Calculated properties

According to r2SCAN+U, the barium cadmium oxide BaCdO2 (P3_121) has a volume of 20 Å³ per atom. When BaCdO2 (Pnma) is measured, the volume is 16.86 Å³/atom (diffraction).
At the r²SCAN level, the titanium copper arsenide TiCu2As2 (P-3m1) shows a volume of 16 Å³ per atom.
According to r2SCAN+rVV10, CoBi3 (P21/c) has a volume of 26 Å³ per atom.
According to HSE, La4W6O23F (Pc) has a volume of 15 Å³ per atom.